First-principles data

formula  space group  case  observed  method  calculated band gap [eV]
orthorhombic WO$_3$  Pbcn  at 12 GPa  WO3 (P21/c) at ambient pressure: band gap = 2.68 eV (bulk)  DFT-HSE06  2.99
Na$_3$Ag$_2$AuF$_6$  C2/m  -  -  rev-vdW-DF2  1.94
Ni  Pm$\bar{3}$n  -  Ni (Fm-3m): band gap = 0 eV (a metal, no gap)  DFT-HSE06  0.00
PbSi$_3$O$_8$  P2/m  -  -  DFT-HSE06  2.92
BeCdZn2S4  R3m  -  -  MGGAC  2.78
Cs$_2$Pd$_2$PtSe$_4$  Fmmm  +0.75% biaxial strain in the (010) plane  -  PBE0  2.52
MgPSe$_3$  R$\bar{3}$  -  -  rVV10  1.91
TaNb$_2$W$_2$Ti  Cmmm  -  -  r2SCAN+SOC  0.00
Zn$_2$Ga$_2$O$_5$  R3m  +1.5% biaxial strain in the (10-10) plane  -  DFT-HSE06  2.86
HfAg  Pmma  -  -  vdW-DF-cx  0.00
Be3ZnS2Se2  R3m  -  -  DFT-PBEsol  1.61
Ti$_2$ZnAl$_3$  Cmmm  -  -  DFT (LDA)  0.00
Mg$_2$CdTeSe$_2$  P2$_1$  -  -  DFT-HSE06  2.76
ordered Cs$_{1.5}$Rb$_{0.5}$CuP  Pm  -  -  DD-RSH-CAM  2.01
HfSn2S3Se3  P3m1  -  -  GW (G0W0 from PBEsol)  1.31
ordered Mg$_{0.5}$Hg$_{0.5}$S  R3m  at 4 GPa  -  DFT-PBEsol  0.82